| Crystal | Space group | Case | Method | Remark | Cell volume per atom [A^3/atom] | expt. |
|---|---|---|---|---|---|---|
| Sr2AuCd3 | Imm2 | - | PBEsol | - | 27.3 | - |
| SrPdIn | P-62m, hexagonal | - | MS0 | - | 24.8 | - |
| Pd2Cu2Sn | C2/m, monoclinic | - | PBEsol | - | 14.5 | - |
| MgSn2O3 | C2/m | -3% biaxial strain in the (001) plane | PET-MAD-S 1.6+D3(BJ) (machine-learned potential) | - | 15.7 | - |
| reidite (ZrSiO4) | I4_1/a, tetragonal | at 4 GPa | rigid-ion Morse (force field) | - | 9.8 | ZrSiO4 (I41/a) at ambient pressure: volume = 9.81 Å³/atom (diffraction) |
| wurtzite MgTe | - | -4.5% uniaxial strain along [11-20] | PBEsol | - | 32.9 | unstrained MgTe (P63mc): volume = 33.00 Å³/atom (diffraction) |
| Hf2VGe2 | P4/mbm, tetragonal | - | r²SCAN | - | 17.2 | - |
| Ta5WRu6 | Immm, orthorhombic | - | SevenNet-l3i5 (machine-learned potential) | - | 16.1 | - |
| Hg4Zn4SeSTe6 | P1, triclinic | +2.4% biaxial strain in the (001) plane | Stillinger-Weber (force field) | - | 29.8 | - |
| NaSbO3 | Cmcm | - | PBEsol | - | 11.6 | NaSbO3 (R-3): volume = 12.92 Å³/atom (diffraction) |
| corundum-type V2O3 | R-3c | - | mBEEF | - | 10.1 | volume = 9.91 Å³/atom (diffraction) |
| Ti3TaC2N2 | R-3m, rhombohedral | - | PBEsol | - | 9.9 | - |
| GdNiSn4Ge2 | R-3m, rhombohedral | - | PBEsol | - | 23.0 | - |
| PtPd2Zn6 | C2/m, monoclinic | -0.75% biaxial strain in the (001) plane | PBEsol | - | 13.8 | - |
| LiGe2P3 | Cc, monoclinic | - | PBEsol | - | 20.2 | - |
| Ni2AuZn | I4/mmm, tetragonal | -0.75% biaxial strain in the (001) plane | PBEsol | - | 12.6 | - |
| C10H14O4Pt | P-1 | -1.6% biaxial strain in the (001) plane | rVV10 | - | 9.0 | unstrained C10H14O4Pt (P-1): volume = 9.54 Å³/atom (200 K, diffraction) |
| MgSiN2 | P-6m2, hexagonal | - | r2SCAN+D3(BJ) | - | 12.8 | - |
| Hf2NiSi2 | C2/m | +2.4% biaxial strain in the (001) plane | PBEsol | - | 15.7 | - |
| YAuCu4 | F-43m, cubic | - | r²SCAN | - | 14.7 | - |
| CaGeSe2 | Fd-3m, cubic | - | LDA | - | 23.0 | - |
| Ag2NiAl3 | P3m1, trigonal | - | EAM (force field) | doubtful: it relaxed to a cell whose proportions differ from the given one's by over 8% | 16.0 | - |
| C14H6Mn2O6 | P-1 | - | PET-OMAD-S+D3(BJ) (machine-learned potential) | - | 11.6 | volume = 12.14 Å³/atom (150 K, diffraction) |
| CH3N3O2Se | P-1, triclinic | - | r2SCAN+D3(BJ) | - | 11.6 | - |
| InGaP2 | P3m1 | - | r²SCAN | - | 22.9 | - |
| Ba2TiSnS6 | P4mm, tetragonal | -0.8% biaxial strain in the (001) plane | PBEsol | - | 24.6 | - |
| TaPd3Rh5 | Imm2, orthorhombic | - | HSE06 | - | 14.3 | - |
| CH7N7O4 | Pc | +3.6% biaxial strain in the (001) plane | r2SCAN+D3(BJ) | - | 9.2 | unstrained CH7N7O4 (Pc): volume = 9.59 Å³/atom (293 K, diffraction) |
| NiMoSb2 | P6_3/mmc, hexagonal | - | PBEsol | - | 18.3 | - |
| Hg2Zn3Se4Te | R3m, rhombohedral | at 2 GPa | PBEsol | - | 25.2 | - |
| SrIn2 | P6/mmm, hexagonal | - | LDA | - | 27.4 | - |
| Al4InP2Sb3 | Imm2, orthorhombic | +1.5% uniaxial strain along [001] | PBEsol | - | 26.5 | - |